Computed values

Crystal; Space group; Method; Result; experimental value
Bi2O2Se; I4/mmm; HSE06 hybrid DFT; atomic volume 18.4 Å3/atom; volume = 18.49 Å³/atom (diffraction)
chalcostibite CuSbS2; Pnma; HSE06 hybrid DFT; calculated minimum direct band gap 1.609 eV; smallest direct gap = 1.6 eV (300 K, optical absorption)
BaMg2P2; I4/mmm, no. 139; AFQMC; cohesive energy (E_coh) 3.504 eV/atom; -
CaTlSeBr; R3m, no. 160; r2SCAN+rVV10; "length of lattice vector a 4.212 angstrom; lattice constant c 24.08 angstrom; volumetric mass density 5.429 g/cc; nearest-neighbor distance averaged over all atoms 2.962 angstrom"; -